DFT results

formula, space group, system, measured, functional, remark, result
Si4C3Ge, "Amm2, No. 38", "neutral vacancy on the Ge sublattice (V_{Ge}), simulation box of 32 atoms", -, PBE, -, electronic DOS in a window of about ±0.4 eV centered on the Fermi energy 0.110 states/eV per atom
V2TaMoSi4, "Pmm2, No. 25", "Zr replacing vanadium (Zr_{V}) (next to 6 Si, 4 Ta and 2 V), with 25% zirconium", -, PBEsol, -, electronic DOS in a window of about ±0.4 eV centered on the Fermi energy 0.578 states/eV per atom
ordered In0.5Ga0.5N, "P4/mmm, No. 123", -, -, LDA, doubtful, electronic DOS in a window of about ±0.4 eV centered on the Fermi energy 0.099 states/eV per atom
W2RuIrO8, Cmm2, "neutral Ir-on-W antisite (site 2 of 2), 24-atom cell", -, AM05, "doubtful: the average over energy may be far from the value at the Fermi level itself, and can even change the other way", electronic DOS in a window of about ±0.4 eV centered on the Fermi energy 0.301 states/eV per atom
Ca4In2N, I41/amd, "neutral C interstitial, 28-atom cell", -, LDA, -, electronic DOS in a window of about ±0.4 eV centered on the Fermi energy 0.375 states/eV per atom
Sn2PbSi, Pmm2, "In substituting for Sn (next to 2 Pb and 2 Sn), 25% In", -, PBE, -, electronic DOS in a window of about ±0.4 eV centered on the Fermi energy 0.263 states/eV per atom
3R-AgNiO2, R-3m, -, "AgNiO2 (2H delafossite, charge-ordered tripled cell, P6322): ordered moment = 1.552 μB (for Ni, 4 K, neutron powder diffraction)", rev-vdW-DF2+U, -, electronic DOS in a window of about ±0.4 eV centered on the Fermi energy 0.403 states/eV per atom; spin polarization around the Fermi energy 88.21 %; highest spin magnetic moment among all atomic sites 1.424 μ_B
ordered Sn0.5Ge0.5, "F-43m, No. 216", -, -, PBEsol, -, electronic DOS in a window of about ±0.4 eV centered on the Fermi energy 0.067 states/eV per atom
rock-salt hafnium(III) nitride, "Fm-3m, No. 225", "S replacing N (S_{N}), substitution level 1/16", -, RPBE, -, electronic DOS in a window of about ±0.4 eV centered on the Fermi energy 0.298 states/eV per atom
skutterudite cobalt triphosphide, -, "Pt replacing Co (Pt_{Co}), substitution level 1/8", -, revPBE, doubtful, electronic DOS in a window of about ±0.4 eV centered on the Fermi energy 0.167 states/eV per atom
C1b MnPtSb, -, "Pb replacing Sb (Pb_{Sb}), substitution level 1/8", -, LAK, -, electronic DOS in a window of about ±0.4 eV centered on the Fermi energy 0.329 states/eV per atom; spin polarization around the Fermi energy 33.99 %; total spin moment ms of the cell 32.83 μ_B; highest spin magnetic moment among all atomic sites 4.202 μ_B
FeB-type lanthanum monosilicide, -, "neutral vacancy on the Si sublattice (V_{Si}), simulation box of 32 atoms", -, r2SCAN, -, electronic DOS in a window of about ±0.4 eV centered on the Fermi energy 0.824 states/eV per atom
RuPtAl2, "Fm-3m, No. 225", -, -, LDA, -, electronic DOS in a window of about ±0.4 eV centered on the Fermi energy 0.330 states/eV per atom
AgCuAl2, "P-6m2, No. 187", -, -, PBE, -, electronic DOS in a window of about ±0.4 eV centered on the Fermi energy 0.268 states/eV per atom
strontium pernitride (SrN2), "I4/mmm, No. 139", -, -, r2SCAN+D3(BJ), -, electronic DOS in a window of about ±0.4 eV centered on the Fermi energy 0.515 states/eV per atom
ZrSeTe, -, "two-dimensional crystal, -2% in-plane biaxial strain", -, LDA, -, electronic DOS in a window of about ±0.4 eV centered on the Fermi energy 0.283 states/eV per atom